{"compound": "antiperovskite OSnSr3", "method": "PET-MAD-S 1.6 (machine-learned potential)", "volume per atom [Å³ per atom]": 27}
{"compound": "BBe2F2KO3", "space_group": "R32", "method": "SevenNet-l3i5 (machine-learned potential)", "volume per atom [Å³ per atom]": 12, "experiment": "volume = 11.78 Å³/atom (diffraction)"}
{"compound": "Sm2Ni2In", "space_group": "Cmmm", "method": "GGA-PBEsol", "N(E) within ~0.2 eV of EF [states/eV per atom]": 3.773, "spin polarization near the Fermi level [%]": 84.19, "max. atomic spin moment ms [μB]": 5.407}
{"compound": "Cl3LiNa2O3W", "space_group": "R3", "method": "r²SCAN", "mass density [g/cm^3]": 3.839, "mean nearest-neighbor separation [Å]": 2.128, "length of lattice vector a [Å]": 5.945, "cell length c [Å]": 16.58, "mean Cl-site bond distance (CN = 7) [Å]": 2.839}
{"compound": "PdPtCu2O4", "space_group": "P2/m", "system": "-2% uniaxial strain along [001]", "method": "PBEsol+DMFT", "largest persistent d-electron local moment in the paramagnet [μB]": 0.509, "maximum equal-time d-shell moment [μB]": 0.977, "m*/m_band": 2.012}
{"compound": "C20H10N2", "space_group": "P-1", "method": "r2SCAN+D3(BJ)", "remark": "doubtful: two programs disagree under rVV10", "length of lattice vector a [Å]": 3.761, "experiment": "a = 3.79, b = 12.861, c = 13.503 Å (100 K, X-ray diffraction, on the paper's own axes)"}
{"compound": "O2Si", "space_group": "P6322", "system": "-1.6% [11-20] uniaxial strain", "method": "HSE", "calculated bandgap [eV]": 7.3, "experiment": "unstrained O2Si (phase not stated): band gap = 9.0 eV (indirect)"}
{"compound": "NdCuSn3", "space_group": "I4mm", "method": "MACE-MPA-0 (machine-learned potential)", "remark": "not the ground state", "formation enthalpy [eV per atom]": -0.3}
{"compound": "Pb3Sn2Se5 (lead tin selenide)", "space_group": "I4/mmm", "system": "(001)-plane biaxial strain: +1%, cell clamped out of plane", "method": "MACE-MPA-0 (machine-learned potential)", "E(ε) − E(0) [meV atom⁻¹]": 2.058, "⟨σ∥⟩ (tension positive) [GPa]": 1.094}
{"compound": "CuFeGa2Ir2Ti2", "space_group": "P-4m2", "system": "biaxial ε∥ = -1.5%, (001) plane", "method": "MACE-MPA-0 (machine-learned potential)", "E(ε) − E(0) [meV atom⁻¹]": 3.092, "⟨σ∥⟩ (tension positive) [GPa]": -2.141}
{"compound": "Zr2WTi2C5", "space_group": "R3m", "system": "+1% uniaxial strain along [0001]", "method": "PET-OMat-S (machine-learned potential)", "E(ε) − E(0) [meV atom⁻¹]": 1.334, "uniaxial stress (tension positive) [GPa]": 3.823}
{"compound": "Y6ScInN8 (yttrium scandium indium nitride)", "space_group": "P2/m", "system": "biaxial ε∥ = -1.5%, (100) plane", "method": "GGA-PBEsol", "E(ε) − E(0) [meV atom⁻¹]": 7.494, "⟨σ∥⟩ (tension positive) [GPa]": -5.874}
{"compound": "Ti-Ru-Fe compound Ti5RuFe4", "space_group": "P4/mmm", "method": "PBEsol+DMFT", "largest persistent d-electron local moment in the paramagnet [μB]": 0.119, "maximum equal-time d-shell moment [μB]": 1.657, "m*/m_band": 1.256}
{"compound": "Ca2HfBiO6", "space_group": "R3", "method": "rMS-RPBEl", "calculated bandgap [eV]": 0.0}
{"compound": "HfZrSn2Se8 (hafnium zirconium tin selenide)", "space_group": "P-1", "method": "rev-vdW-DF2", "remark": "doubtful: it includes the strain energy of another functional's geometry", "formation enthalpy [eV per atom]": -0.8}
{"compound": "AlInS2Se", "space_group": "Cmc21", "method": "HSE06+D3", "volume per atom [Å³ per atom]": 24}